First-principles data

Within PBEsol+SOC, Sc3N2 (space group R-3m) (remark: doubtful: it includes the strain energy of another functional's geometry) is found to have an E_f of -1.68 eV/atom. Within mTASK, Ag2BeGeSeTe3 (space group P1, #1) (+3% biaxial strain in the (001) plane) is found to have a computed bandgap energy of 1.19 eV. Within HSE06, BeMg2Se3 (space group Cc, #9) (on the lattice of Mg2BeS3) is found to have a computed bandgap energy of 3.52 eV. Within LDA, GaSiTi6 (space group Pm-3, #200) is found to have an atomic volume of 14.9 Å3/atom. Within r2SCAN, CdZn3TeS3 (space group Amm2) is found to have an average distance from Te to its 4 nearest neighbors of 2.631 Å. CdMg3Te4 (space group P-43m, #215) was studied in r2SCAN, where its orientation-averaged phonon thermal conductivity at room temperature equals 7.447 W/m-K and its isotropic average of the lattice thermal conductivity tensor at room temperature in the absence of isotopic disorder equals 7.672 W/m-K. Au3V (space group P4/mmm, #123) was studied in PBEsol+DMFT (remark: not the ground state), where its max. long-lived d moment (PM state) equals 1.681 μB, its largest equal-time local magnetic moment of any d shell equals 2.486 μB and its quasiparticle mass renormalization equals 2.687. MoSe2Te6V3 (space group P3m1, #156) was studied in r2SCAN+rVV10, where its net magnetic moment μ equals 0.26 Bohr magnetons per atom. Within PET-OMat-S (machine-learned potential), Cd3Mn3S2Se4 (space group P-3m1) (remark: not the ground state) is found to have a compression modulus of 61 GPa. Within optB88-vdW, PtNiCuAl3 (space group P4mm) is found to have an E_f of -0.62 eV/atom. SrSi2-type BaSi2 (-1.2% biaxial strain in the (001) plane) was studied in PET-OMat-S (machine-learned potential), where its strain energy per atom equals 1.518 meV/atom and its average in-plane stress (tensile positive) equals -0.833 GPa. NiPd4 (space group I4/mmm, #139) was studied in MACE-MPA-0 (machine-learned potential), where its E_f equals 0.00 eV/atom. Ca3S2SrTe2 (space group Cmmm, #65) was studied in HSE06, where its computed bandgap energy equals 2.72 eV. AlHfPt5 (space group P4/mmm, #123) was studied in SevenNet-0 (machine-learned potential), where its atomic volume equals 16.7 Å3/atom. MoNV (space group P31m, #157) was studied in r2SCAN, where its atomic volume equals 11.3 Å3/atom. Within r2SCAN+rVV10, scheelite-type O4PbW (space group I41/a, #88) is found to have an atomic volume of 14.8 Å3/atom. In the lab, it shows a volume of 15.04 Å³/atom (290 K, diffraction). ilmenite-type GeO3Zn (+2.4% biaxial strain in the (0001) plane, other dimensions held) was studied in PBEsol, where its static relative permittivity equals 18.9. Zn4HgSTe4 (space group R3m) was studied in HSE12, where its computed bandgap energy equals 0.93 eV. MoNb2Zn (space group P4/mmm, #123) (-0.75% uniaxial strain along [110]) was studied in PBEsol, where its density of states within about 0.2 eV of the Fermi energy equals 0.500 states/eV per atom, its strain energy per atom equals 0.587 meV/atom and its stress along the uniaxial loading direction (positive for tension) equals -1.631 GPa. Nb2P4TiW (space group Pmm2, #25) was studied in optB86b-vdW, where its density of states within about 0.2 eV of the Fermi energy equals 0.316 states/eV per atom. Within r2SCAN, Hf2MoN2Ti (space group Amm2, #38) is found to have a crystallographic density Dx of 10.67 g/cm³, an average nearest-neighbor distance ⟨dNN⟩ of 2.096 Å, an a of 3.160 Å, a lattice parameter b of 7.482 Å, a lattice parameter c of 6.962 Å and an average distance from the Mo site to its 3 nearest neighbors of 2.142 Å. Within rVV10, Hf2S2Se4Sn (space group C2, #5) is found to have an atomic volume of 25.5 Å3/atom. Within r2SCAN+D3(BJ)-ATM, SSeTe2Zn4 (space group I-42m, #121) is found to have an electron band mass of 0.15 mₑ. SnV2 (space group I4/mmm, #139) was studied in r2SCAN, where its atomic volume equals 15.7 Å3/atom.